Computed values

CuCd2GaTe4 (space group I-42m)
functional: HSE06
calculated bandgap: 1.34 eV

NaBiO3 (space group Pnna)
functional: HSE06
calculated bandgap: 1.98 eV
experimental value: NaBiO3 (R-3): band gap = 2.6 eV

NdBiO2Br2 (space group P4mm, tetragonal)
functional: HSE06
remark: 4f levels left out
calculated bandgap: 3.09 eV

K3Er2Sb3 (space group Cmcm, orthorhombic)
functional: HSE06
remark: 4f levels left out
calculated bandgap: 1.15 eV

GeAs4Te7 (space group C2/m, monoclinic)
functional: optB86b-vdW
calculated bandgap: 0.00 eV

Zr3RhIr2Al3 (space group P-62m, hexagonal)
functional: r2SCAN
calculated bandgap: 0.00 eV

Li3N (space group P6/mmm, hexagonal)
functional: HSE06
calculated bandgap: 2.04 eV
experimental value: band gap = 2.2 eV (300 K)

NaOsWO6 (space group P21/m, monoclinic)
functional: r2SCAN+rVV10
calculated bandgap: 0.00 eV

beta-quartz BeF2
functional: HSE06
calculated bandgap: 10.43 eV

Fe3Co4Ga (space group P4/mmm)
functional: r2SCAN
calculated bandgap: 0.00 eV

LuAgS2 (space group I41md, tetragonal)
functional: HSE06
calculated bandgap: 1.91 eV

TaW4Ge4 (space group I4/m, tetragonal)
functional: r2SCAN
calculated bandgap: 0.00 eV

BiNi3O6 (space group R3, rhombohedral)
functional: r2SCAN+U
calculated bandgap: 0.00 eV

CaGaSiH (space group P-3m1, trigonal)
functional: HSE06
calculated bandgap: 0.67 eV

AgAuBr3Cl (space group C2, monoclinic)
functional: HSE06
calculated bandgap: 1.43 eV

RbKIn2Se4 (space group P4/mcc)
functional: r2SCAN+rVV10
calculated bandgap: 2.25 eV